Computed values

formula	symmetry	system	method	remark	result	measured
PdNi2InSb	P3m1	+2% biaxial strain in the (0001) plane	DFT-HSE06	-	DOS near EF (about ±0.2 eV) 0.385 states/eV per atom; strain-induced change in total energy 11.64 meV/atom; mean in-plane stress σ∥ (positive = tensile) 5.339 GPa	-
CeIrSn3	I4mm, No. 107	-	DFT-r2SCAN	-	DOS near EF (about ±0.2 eV) 1.592 states/eV per atom; spin polarization P close to the Fermi level 79.99 %; maximum atom-resolved spin moment 0.896 μB	-
Ta2W7	P-3m1, No. 164	-	BEEF-vdW	-	DOS near EF (about ±0.2 eV) 0.344 states/eV per atom	-
MgLi3	Pm-3m, No. 221	on the lattice of MgGa3	DFT-PBEsol	-	DOS near EF (about ±0.2 eV) 0.445 states/eV per atom	-
Fe7Co	I4/mmm, No. 139	-	DFT-HSE06	-	DOS near EF (about ±0.2 eV) 0.391 states/eV per atom; spin polarization P close to the Fermi level -50.17 %; maximum atom-resolved spin moment 2.956 μB	-
Hf2VSe4Te2	C2/m, No. 12	at 3 GPa	r²SCAN+D3(BJ)	-	DOS near EF (about ±0.2 eV) 0.329 states/eV per atom; spin polarization P close to the Fermi level 46.98 %; maximum atom-resolved spin moment 1.666 μB	-
InSH	P-6m2, No. 187	-	WC	-	DOS near EF (about ±0.2 eV) 0.310 states/eV per atom; average Fermi velocity 5.349 10⁵ m/s	-
Mn3Co	P63/mmc	-	rMS-RPBEl	-	DOS near EF (about ±0.2 eV) 1.124 states/eV per atom	-
IrGe	P63/mmc, No. 194	-	DFT-r2SCAN	-	DOS near EF (about ±0.2 eV) 0.343 states/eV per atom; average Fermi velocity 8.781 10⁵ m/s; ΔE relative to Pnma 57.42 meV/atom	-
TiRuNi3Co3	Amm2, No. 38	on the lattice of TiRuNi3Al3	OFR2	-	DOS near EF (about ±0.2 eV) 1.250 states/eV per atom; spin polarization P close to the Fermi level -67.11 %; maximum atom-resolved spin moment 1.808 μB	-
La2IrGe	P21/m, No. 11	-	r²SCAN-L	-	DOS near EF (about ±0.2 eV) 0.873 states/eV per atom	-
CrP2Se6	R3, No. 146	-3% biaxial strain in the (0001) plane	GAM	-	DOS near EF (about ±0.2 eV) 0.523 states/eV per atom; spin polarization P close to the Fermi level 61.80 %; maximum atom-resolved spin moment 3.088 μB	-
Co3GeSi	Cmcm	-2.4% biaxial strain in the (001) plane, other dimensions held	AM05	-	DOS near EF (about ±0.2 eV) 0.605 states/eV per atom; spin polarization P close to the Fermi level -13.08 %; maximum atom-resolved spin moment 0.561 μB	-
TiNi2Pd2Cu3	P4mm, No. 99	on the lattice of MnNi2Pd2Cu3	DFT-r2SCAN	-	DOS near EF (about ±0.2 eV) 0.288 states/eV per atom	-
Pt2Ge3Se5	R-3m, No. 166	-	DFT-HSE06	doubtful	DOS near EF (about ±0.2 eV) 0.360 states/eV per atom	-
NiCo6Ge	P-6m2, No. 187	+0.75% biaxial strain in the (0001) plane	vdW-DF2	-	DOS near EF (about ±0.2 eV) 1.304 states/eV per atom; spin polarization P close to the Fermi level -71.84 %; maximum atom-resolved spin moment 1.501 μB; strain-induced change in total energy 1.266 meV/atom; mean in-plane stress σ∥ (positive = tensile) 2.156 GPa	-
TaGeW2Si2	Amm2, No. 38	at 10 GPa	HSEsol	-	DOS near EF (about ±0.2 eV) 0.432 states/eV per atom	-
Tl3GaAlSb5	Imm2, No. 44	-	DFT-r2SCAN	-	DOS near EF (about ±0.2 eV) 0.039 states/eV per atom	-
Cu2HgTiSeTe3	Cm	-	rev-vdW-DF2	-	DOS near EF (about ±0.2 eV) 0.120 states/eV per atom	-
NiRhPdGa	F-43m, No. 216	+2% biaxial strain in the (001) plane	WC	-	DOS near EF (about ±0.2 eV) 1.119 states/eV per atom; average Fermi velocity 1.731 10⁵ m/s; spin polarization P close to the Fermi level -60.26 %; maximum atom-resolved spin moment 0.541 μB	-
Ir4HgAl3	P4/mmm, No. 123	-	DFT-PBEsol	-	DOS near EF (about ±0.2 eV) 0.299 states/eV per atom	-
Nb3TeS5	P31m	on the lattice of Zr3TeS5	HSE06+D3(BJ)	-	DOS near EF (about ±0.2 eV) 0.437 states/eV per atom	-
Mn4N	Pm-3m, No. 221	-	DFT-HSE06	doubtful	DOS near EF (about ±0.2 eV) 0.214 states/eV per atom; spin polarization P close to the Fermi level -7.53 %; maximum atom-resolved spin moment 4.125 μB	ordered moment = 3.85 μB (ε, for Mn, 77 K, Mn I site, neutron diffraction)
Rh3Zn2As	P-3m1, No. 164	-	rSCAN	-	DOS near EF (about ±0.2 eV) 0.397 states/eV per atom	-
ordered Sn0.5Ge0.5Se2	C2/m, No. 12	on the lattice of SnPtSe4	r²SCAN+rVV10	-	DOS near EF (about ±0.2 eV) 0.225 states/eV per atom	-
Pu2Rh2In	P4/mbm, No. 127	+1.6% uniaxial strain along [100]	DFT-HSE06	-	DOS near EF (about ±0.2 eV) 0.446 states/eV per atom; spin polarization P close to the Fermi level 19.80 %; maximum atom-resolved spin moment 4.693 μB	-
Lu2ZrTaN4	P2/m, No. 10	-	DFT-PBEsol	-	DOS near EF (about ±0.2 eV) 0.283 states/eV per atom	-
Ba2NiAs2	I4/mmm, No. 139	-	DFT-r2SCAN	-	DOS near EF (about ±0.2 eV) 0.342 states/eV per atom; spin polarization P close to the Fermi level -64.94 %; maximum atom-resolved spin moment 1.047 μB	-
InAs	P-6m2, No. 187	-	rev-vdW-DF2	-	DOS near EF (about ±0.2 eV) 0.550 states/eV per atom	-
Ni2Cu2InSb	P-6m2, No. 187	-	DFT-r2SCAN	-	DOS near EF (about ±0.2 eV) 0.236 states/eV per atom	-
CoPd	R-3m, No. 166	-	MN15-L	-	DOS near EF (about ±0.2 eV) 0.894 states/eV per atom; average Fermi velocity 4.130 10⁵ m/s; spin polarization P close to the Fermi level -75.44 %; maximum atom-resolved spin moment 2.210 μB	CoPd (alloy, Fm-3m): ordered moment = 2 μB (for Co, neutron diffuse scattering)
CaMgNiGa2	P4/mmm	-	DFT-r2SCAN	-	DOS near EF (about ±0.2 eV) 0.450 states/eV per atom	-